DFT results

## zinc-blende CdS [F-43m]
B3LYP results
theoretical Eg (direct): 2.380 eV
observed: band gap 2.42 eV (sphalerite, 298 K)

## Mg3Ag2Se4 [P-43m, cubic]
HSE06@PBE results
theoretical Eg (direct): 1.790 eV

## antifluorite Na2Se [Fm-3m], +2% uniaxial strain along [001]
HSE06@PBE results
theoretical Eg (direct): 2.804 eV

## Pb2ScNbO6 [Amm2, orthorhombic]
HSE06 results
theoretical Eg (direct): 3.747 eV
observed: Pb2ScNbO6 (alloy, Pm-3m): band gap 3.2 eV (optical absorption edge)

## SnSSe [P63mc], +1.6% biaxial strain in the (0001) plane, other dimensions held
GW (G0W0 from PBE) results
theoretical Eg (direct): 1.510 eV

## HfSnS2Se2 [P3m1, trigonal], (0001) in-plane biaxial strain of -1.5%
GW (G0W0 from PBE) results
theoretical Eg (direct): 1.893 eV

## w-BN [P63mc, hexagonal]
HSE06@PBE results
theoretical Eg (direct): 10.10 eV
observed: BN (hexagonal layered, P63/mmc): smallest direct gap 6.36 eV (film, 300 K, photocurrent excitation spectroscopy)

## SrTiO3 [P4mm, tetragonal]
GW (G0W0 from LDA) results
theoretical Eg (direct): 3.914 eV
observed: SrTiO3 (cubic perovskite): smallest direct gap 3.75 eV (298 K, Gamma-Gamma)

## S [P3121, trigonal]
LDA results
theoretical Eg (direct): 1.752 eV

## K3TaNb2O9 [Cmmm, orthorhombic], under uniaxial strain of +1% in the [010] direction
HSE06@PBE results
theoretical Eg (direct): 3.835 eV

## Al4Ga3As7 [R3m, rhombohedral], +2.25% [1-100]/[0001] shear strain
GGA-PBE results
theoretical Eg (direct): 0.742 eV

## CaH12O6Br2 [P321, trigonal], under uniaxial strain of +0.5% in the [0001] direction
vdW-DF-cx results
theoretical Eg (direct): 4.387 eV

## MgGeO2 [Cmc21, orthorhombic], under uniaxial strain of +1.5% in the [010] direction
PBE0@PBE results
theoretical Eg (direct): 4.066 eV

## Na3OCl [Pm-3m, cubic], +2% (111) biaxial strain, out-of-plane dimension fixed
GW (G0W0 from PBEsol) results
theoretical Eg (direct): 3.933 eV

## beta-BiI [C2/m], +3% biaxial strain in the (001) plane
PBE+D3(BJ) results
theoretical Eg (direct): 0.434 eV
observed: BiI (C2/m): band gap 0.12 eV (at 316 K, by angle-resolved photoemission, on a single crystal)

## Mg3CTe [Pm-3m, cubic], +2.4% (001) biaxial strain, out-of-plane dimension fixed
GGA-PBE results
theoretical Eg (direct): 0.708 eV

## InGa2Al2Sb5 [Imm2, orthorhombic], (100) in-plane biaxial strain of +2%
SCAN results
remark: doubtful: the gap is so narrow that the bands may be crossed or inverted
theoretical Eg (direct): 0.125 eV

## InAlAsSb [R3m]
PBE0 results
theoretical Eg (direct): 1.050 eV

## Ga3B2P5 [R3m, rhombohedral]
r2SCAN+rVV10 results
theoretical Eg (direct): 1.140 eV

## PbSe [Cmcm, orthorhombic]
HSE06@PBE results
remark: doubtful: the k-points may have missed a band edge, or a crossing of bands
theoretical Eg (direct): 1.199 eV
observed: PbSe (rocksalt, Fm-3m): smallest direct gap 0.29 eV (300 K, direct)

## Pb2TiSnO6 [Pmm2, orthorhombic], (001) in-plane biaxial strain of +0.75%
HSE06 results
theoretical Eg (direct): 3.397 eV

## MgZnSiO4 [C2/m, monoclinic], under uniaxial strain of -1% in the [010] direction
r²SCAN results
theoretical Eg (direct): 4.094 eV

## pyrite-type CdS2, under uniaxial strain of +3% in the [111] direction
optB88-vdW results
theoretical Eg (direct): 1.288 eV

## SiO2 [P6222], +1.2% biaxial strain in the (0001) plane
PBE0@PBE results
theoretical Eg (direct): 8.357 eV
observed: unstrained SiO2 (P42/mnm): optical gap 8.75 eV (single crystal, 290 K, optical absorption threshold)

## Mo2SSe2Te [P3m1, trigonal], +1.5% (0001) biaxial strain, out-of-plane dimension fixed
HSE06@PBE results
theoretical Eg (direct): 1.855 eV

## bridgmanite (MgSiO3), under uniaxial strain of -0.75% in the [100] direction
HSE06@PBE results
theoretical Eg (direct): 7.967 eV
observed: unstrained MgSiO3 (enstatite, Pbca): band gap 8.8 eV (300 K, normal-incidence specular reflectance)

## GaBS2 [P-6m2], +2.4% biaxial strain in the (0001) plane, other dimensions held
rev-vdW-DF2 results
theoretical Eg (direct): 2.063 eV

## ScTaO4 [Pmn21, orthorhombic]
r²SCAN results
theoretical Eg (direct): 4.755 eV

## SnSi5C6 [P3m1, trigonal]
HSE06@PBE results
theoretical Eg (direct): 3.374 eV

## Rb4KNaAu2O2 [P4/mmm, tetragonal], (001) in-plane biaxial strain of -1.5%
PBEsol+D3 results
remark: doubtful: the gap is so narrow that the bands may be crossed or inverted
theoretical Eg (direct): 0.243 eV

## RbH [Fm-3m, cubic], at the lattice parameters of KH
GW (G0W0 from PBE) results
theoretical Eg (direct): 4.935 eV

## KI [Fm-3m]
HSE06 results
theoretical Eg (direct): 4.969 eV
observed: band gap 6.2 eV (B1 (NaCl-type))